Calculated properties

Task: estimate the DFT (LDA) result for ZrI4 (P-43m) (-1% biaxial strain in the (001) plane).
Answer: hole eff. mass (directional harmonic avg.) 0.934 m_e, strain-induced change in total energy 0.564 meV/atom and direction-averaged in-plane stress σ_ip (positive for tension) -0.175 GPa

Q: What does DFT (LDA) give for RuO2 (P42/mnm)?
A: The mean atomic volume is 10 Å³/atom.
Experiment gives it a volume of 10.45 Å³/atom (diffraction).

Q: What does PET-OMat-S (machine-learned potential) give for Fe2PI (R-3m)?
A: The polycrystalline shear modulus in the Voigt-Reuss-Hill approximation is 42.46 GPa, the Hill-averaged Young's modulus is 94.99 GPa, the C11 is 129.8 GPa, the C12 is 27.03 GPa, the C13 is -3.99 GPa and the C33 is 90.05 GPa.

Q: What does DFT-PBE give for YInN2 (P4/nmm) (under uniaxial strain of -0.8% in the [110] direction)?
A: The computed band-gap energy is 0.8 eV.